Computed values

| crystal | symmetry | system | method | remark | calculated band gap [eV] | experiment |
|---|---|---|---|---|---|---|
| cubic AlAs | - | - | GW (G0W0@PBE) | - | 1.9 | band gap = 2.16 eV |
| IrCo2Mn3Ge6 | Cmmm, #65 | - | r2SCAN | - | 0.0 | - |
| SiSe2 | I-42d, #122 | - | PBEsol | - | 2.2 | SiSe2 (phase not stated): band gap = 2.4 eV |
| InBr3 | C2/m, #12 | - | PBE+D3(BJ) | - | 2.4 | - |
| face-centered cubic Au | - | (311)-oriented surface, 12.5 Å thick film | PBE | - | 0.0 | bulk Au (Fm-3m): band gap = 0 eV (a metal, no gap) |
| zircon-type ThSiO4 | - | (100)-oriented surface, 10.7 Å thick film | HSE06 | - | 5.9 | - |
| m-ZrO2 | - | (001)-oriented surface, 8.0 Å thick film | rSCAN | - | 4.3 | bulk ZrO2 (monoclinic, P21/c): band gap = 5.83 eV (direct) |
| marcasite FeTe2 | Pnnm, #58 | (110)-oriented surface, 11.9 Å thick film | LDA | doubtful | 0.0 | bulk FeTe2 (marcasite, Pnnm): band gap = 0.92 eV (polycrystal, thermal gap, from data above 600 K) |
| Sn2GeSe6 | C2/m, #12 | 2D sheet, 2 monolayers | HSE06+D3(BJ) | - | 0.9 | - |
| InYN2 | R-3m, #166 | - | HSE06@PBE | - | 2.5 | - |
| AuCoMg4Li2 | R-3m, #166 | (11-20)-oriented surface, 6.8 Å thick film | PBEsol | - | 0.0 | - |
| In2SeS | P-3m1 | sheet, 2 layers | HSE06 | - | 2.0 | - |
| Ga3PAsSb | Cm, #8 | - | PBE | doubtful: the gap is so narrow that the bands may be crossed or inverted | 0.1 | - |
| ilmenite TiCoO3 | - | - | LDA | - | 0.0 | band gap = 2.28 eV |
| Ga3Lu | - | slab cut parallel to the (111) plane, thickness ≈ 10 Å, In substituted for the outermost Ga | PBEsol | - | 0.0 | - |
| GaSb | - | slab cut parallel to the (110) plane, thickness ≈ 9 Å, As substituted for the outermost Sb | RPBE+D3 | - | 0.6 | - |
| Zn3HgCdS5 | R3m, #160 | (11-20)-oriented surface, 5.9 Å thick film | r2SCAN | - | 2.2 | - |
| NbSiAs | P4/nmm, #129 | (100)-oriented surface, 8.8 Å thick film | r2SCAN | - | 0.0 | bulk NbSiAs (PbFCl type, P4/nmm): band gap = 0 eV (a metal, no gap) |
| ordered GaTe0.25Se0.75 | P2/m, #10 | 2D sheet, 1 layer thick | HSE06@PBE | - | 2.4 | - |
| 15R-ZnS | R3m, #160 | (11-20)-oriented surface, 3.8 Å thick film | PBE | - | 2.9 | bulk ZnS (phase not stated): band gap = 3.6 eV (300 K) |
| H2Cd2O2BrCl | P3m1, #156 | - | r2SCAN | - | 2.3 | - |
| Hf2TaTiSi8 | Pm | - | LDA | - | 0.0 | - |
| MgHg3S3Se | Pm, #6 | - | PBEsol | doubtful: the gap is so narrow that the bands may be crossed or inverted | 0.1 | - |
| AlGaNAs | P3m1, #156 | (11-20)-oriented surface, 7.0 Å thick film | LDA | - | 1.0 | - |